Within revPBE+D3, Ba2BiFeS5 (Pnma) is found to have a Fe spin magnetic moment ms of 3.22 Bohr magnetons. Measurements on it find an ordered moment of 3.78 μB (orthorhombic Pnma, for Fe, neutron powder diffraction).
Within optB86b-vdW, L12 FePd3 is found to have a Fe spin magnetic moment ms of 3.31 Bohr magnetons and a Pd spin magnetic moment ms of 0.35 Bohr magnetons. In the lab, it shows an ordered moment of 2.86 μB (Cu3Au type, for Fe) and an ordered moment of 0.42 μB (Cu3Au type, for Pd, atomically ordered, neutron diffraction).
Within PBEsol with its own U and V, CdI2-type FeI2 (on the r2SCAN+U+rVV10 structure) is found to have a Fe spin magnetic moment ms of 3.67 Bohr magnetons. In the lab, it shows an ordered moment of 3.7 μB (for Fe).
inverse spinel Fe2MgO4 (Imma) was studied in rev-vdW-DF2, where its Fe spin magnetic moment ms equals 3.37 Bohr magnetons. In experiments on Fe2MgO4 (spinel, Fd-3m), the ordered moment is 3.89 μB (for Fe, Fe3+ on tetrahedral A site, 14 mol% Mg on A sites, neutron diffraction).
B2Fe2O5 (P-1) was studied in vdW-DF2, where its Fe spin magnetic moment ms equals 3.30 Bohr magnetons.
Within PBE+U, spinel Fe2GeO4 is found to have a Fe spin magnetic moment ms of 3.46 Bohr magnetons. In the lab, it shows an ordered moment of 3 μB (for Fe, give or take 0.1, in a non-coplanar order with six propagation vectors, by neutron diffraction, on a single crystal).
FeNaO2 (Pna2_1) was studied in vdW-DF-cx, where its Fe spin magnetic moment ms equals 3.20 Bohr magnetons. As measured, FeNaO2 (Pna21) has an ordered moment of 4.2 μB (β, for Fe, 290 K).
Within HSEsol, θ-Al13Fe4 (C2/m) is found to have a Fe spin magnetic moment ms of 2.02 Bohr magnetons.
Within r2SCAN+rVV10, Fe4O5 (Cmcm) is found to have a Fe spin magnetic moment ms of 3.62 Bohr magnetons and an O spin magnetic moment ms of 0.18 Bohr magnetons.
Within DFT-PBEsol, Ca3Fe2O12Si3 (Ia-3d) is found to have a Fe spin magnetic moment ms of 3.81 Bohr magnetons.
L12 FeNi3 (Pm-3m) was studied in r2SCAN+D4, where its Fe spin magnetic moment ms equals 3.18 Bohr magnetons and its Ni spin magnetic moment ms equals 0.80 Bohr magnetons. Experimentally, it has an ordered moment of 2.99 μB (Cu3Au type, for Fe, ordered state) and an ordered moment of 0.62 μB (Cu3Au type (L1_2), for Ni, 298 K, neutron diffraction and magnetization).
cementite (Fe3C) (Pnma) was studied in MS2, where its Fe spin magnetic moment ms equals 2.25 Bohr magnetons.